DFT results

According to r2SCAN, AlPaGeO6 (P-31c, #163) has an electron effective mass for density of states calculations of 24 m₀, an effective density of states at the conduction band edge at 300 K of 3e+21 cm^-3, an E_CB2 − E_CB1 of 0.00 eV, a hole effective mass of 1.9 m₀, a hole DOS effective mass of 7.3 m₀ and an effective density of states at the valence band edge at 300 K of 4.9e+20 cm^-3.
According to r2SCAN, Nb5Ga13 (Cmmm, #65) has an elastic shear modulus of 97.8 GPa, an E of 237 GPa, a ν of 0.21, a ρ_calc of 7.96 g/cc, a bulk modulus of 137 GPa and an elastic anisotropy index Aᵁ of 0.30.
According to r2SCAN, TiTaCAs (P63mc) has a ħω_p of 2.70 eV, a √⟨v_F²⟩ of 4.42 ×10⁵ m/s, a product of resistivity and mean free path of 34.9 ×10⁻¹⁶ Ω m², a minimum plasma energy ħω_p of 2.62 eV, a Drude plasma energy (maximum over directions) of 2.85 eV and a figure of merit ρλ along the optimal transport axis of 34.7 ×10⁻¹⁶ Ω m².
According to r2SCAN, SrLa3In4 (P4/mmm, #123) has an elastic shear modulus of 22.4 GPa, an E of 57.8 GPa, a ν of 0.29, a ρ_calc of 6.35 g/cc, a bulk modulus of 46.1 GPa and an elastic anisotropy index Aᵁ of 2.5.
According to r2SCAN, ErRhSn (P-62m, #189) has a second-order elastic constant C11 of 192 GPa, a second-order elastic constant C12 of 86.4 GPa, a second-order elastic constant C13 of 99.0 GPa, a second-order elastic constant C33 of 141 GPa and a second-order elastic constant C44 of 58.1 GPa.
At the r2SCAN level, LaVO4 (P4/nbm, #125) shows an E_f of -3.22 eV/atom.
According to r2SCAN+rVV10, SbS8Cl3 (P-1, #2) has a band-gap shift per unit pressure of -217 meV/GPa, a computed dE_g/d ln V of 2.26 eV, a computed derivative of the smallest direct gap with respect to ln V of 1.94 eV and a bulk modulus of 10.4 GPa.
At the r2SCAN level, YCo3Zn2 (P6/mmm) shows a CIELAB lightness of 80, an a* (CIELAB colour) of 0.00, a CIELAB b* of 4 and a chroma (C*_ab) of 4.
At the r2SCAN level, Nb4InB2P (P-6m2, #187) shows a K_0 of 173 GPa.
At the r2SCAN level, YbYV2O8 (I-4m2, #119) shows an avg. Bader charge (Yb) of 2.26 e, an avg. Bader charge (Y) of 2.31 e, an avg. Bader charge (V) of 2.27 e and an avg. Bader charge (O) of -1.14 e.
According to HSE06, Sr3SeO6 (R-3, #148) has a computed lowest direct bandgap of 4.95 eV and a computed E_g^SOC of 4.76 eV.
At the HSE06 level, KCaSmBr6 (P-31c) (remark: 4f levels left out) shows a computed lowest direct bandgap of 5.60 eV.
At the r2SCAN level, Ag2AuZn5 (I4/mmm, #139) shows a n(Ag 4d) per atom summed over filled states of 9.9, a centroid of the occupied Ag 4d PDOS (E_F = 0) of -5.50 eV, a n(Au 5d) per atom summed over filled states of 9.8, a centroid of the occupied Au 5d PDOS (E_F = 0) of -5.52 eV, a n(Zn 3d) per atom summed over filled states of 10 and a centroid of the occupied Zn 3d PDOS (E_F = 0) of -7.97 eV.
At the r2SCAN level, Sc12NiIn3 (P4/mmm, #123) shows an EFG V_zz (Ni) of 0.88 ×10²¹ V/m², a η of the EFG at Ni of 0.00, a Ni quadrupolar coupling constant C_Q (absolute value) of 3.43 MHz and a highest nuclear quadrupole resonance frequency of nickel of 1.72 MHz.
At the r2SCAN level, YIr2PdB (P4/mmm, #123) shows a second-order elastic constant C11 of 385 GPa, a second-order elastic constant C12 of 155 GPa, a second-order elastic constant C13 of 113 GPa, a second-order elastic constant C33 of 333 GPa, a second-order elastic constant C44 of 46.4 GPa and a second-order elastic constant C66 of 104 GPa.
At the r2SCAN+rVV10 level, SrEuAg2Sb2 (P-3m1, #164) shows a n(Eu 5d) per atom summed over filled states of 1.6, a n(Eu 4f) per atom summed over filled states of 6.9, a centroid of the occupied Eu 4f PDOS (E_F = 0) of -0.35 eV, a n(Ag 4d) per atom summed over filled states of 9.8, a centroid of the occupied Ag 4d PDOS (E_F = 0) of -5.60 eV and a n(Sb 5s) per atom summed over filled states of 1.6.
At the r2SCAN shifted to the HSE06 gap level, melilite-type Ba2MgGe2O7 shows a long-wavelength refractive index of 1.71, a clamped-ion dielectric permittivity ε(∞) of 2.92, a 589 nm refractive index of 1.73, a long-wavelength birefringence of 0.037, a Δn at 589 nm of 0.039 and an Abbe no. of 50.
At the r2SCAN+U level, CrSnGeO6 (P42nm, #102) shows an electron effective mass for density of states calculations of 7.3 m₀, an effective density of states at the conduction band edge at 300 K of 4.9e+20 cm^-3, an energy separation to the next conduction band of the same spin of 0.00 eV, an energy distance to the bottom of the conduction band of opposite spin of 1.87 eV, a hole effective mass of 2.7 m₀ and a hole DOS effective mass of 2.4 m₀.
According to r2SCAN, TiMoAl2 (P4/mmm) has a ρλ along the worst axis of 14.4 ×10⁻¹⁶ Ω m².
According to r2SCAN, Ir-193 Mossbauer data on CuZnIrO4 (Imma, #74) has an isomer shift at Ir nuclei with respect to a metallic Ir absorber of -0.98 mm/s.
According to r2SCAN+rVV10, Tl4Y3PuSe8 (R-3m, #166) has a d_NN(Y–Se) of 2.87 Å, a d_NN(Pu–Se) of 2.91 Å and a d_NN(Tl–Se) of 3.27 Å.
According to r2SCAN, Na2NbO3F (P4/nmm, #129) has a d_NN(Nb–O) of 1.82 Å, a d_NN(Nb–F) of 2.18 Å, a d_NN(Na–F) of 2.19 Å and a d_NN(Na–O) of 2.26 Å.
At the r2SCAN shifted to the HSE06 gap level, KCrP2S7 (C2) shows a direct-transition absorption onset at α = 1 × 10⁴ cm⁻¹ of 3.11 eV, a computed blueshift of the absorption onset from the bandgap of 0.06 eV, a direct-transition absorption onset at α = 10 × 10⁴ cm⁻¹ of 3.47 eV, an α_direct at λ = 589 nm of 0.00 per μm and an ideal solar cell efficiency for a 0.5 μm thick absorber with direct absorption only of 3.3 %.
According to r2SCAN, BaAu4In4 (P42/nmc, #137) has an In quadrupolar coupling constant C_Q (absolute value) of 70.5 MHz and a highest nuclear quadrupole resonance frequency of indium of 11.7 MHz.
According to r2SCAN, BaYBS4 (P21/m, #11) (remark: elastically unstable) has a second-order elastic constant C46 of -4.6 GPa.
At the r2SCAN level, Ba2CuGeSi2 (Fmmm, #69) shows a second-order elastic constant C44 of 34.7 GPa, a second-order elastic constant C55 of 49.2 GPa and a second-order elastic constant C66 of 35.1 GPa.
According to HSE06, rock salt LiBr has a computed E_g of 6.21 eV. Experiment gives it a band gap of 7.6 eV.
At the r2SCAN level, ScNbNi2Sn2 (R3m, #160) shows a d_NN(Nb–Ni) of 2.49 Å, a d_NN(Ni–Sn) of 2.54 Å and a d_NN(Sc–Ni) of 2.63 Å.
According to r2SCAN+U, Am2Ti3O8 (C2/m) has a mean Bader atomic volume of americium of 20.1 Å^3, a mean Bader atomic volume of titanium of 7.2 Å^3 and a mean Bader atomic volume of oxygen of 13.5 Å^3.
According to r2SCAN, SrGaGe (P3m1) has a mean Bader atomic volume of strontium of 20.3 Å^3, a mean Bader atomic volume of gallium of 24.7 Å^3 and a mean Bader atomic volume of germanium of 29.8 Å^3.
At the r2SCAN level, Pd3Ag (Cmmm, #65) shows a second-order elastic constant C44 of 70.8 GPa, a second-order elastic constant C55 of 27.2 GPa and a second-order elastic constant C66 of 69.9 GPa.
According to r2SCAN, Sc6Cu5Ga (Cmmm, #65) has an E_f of -0.34 eV/atom.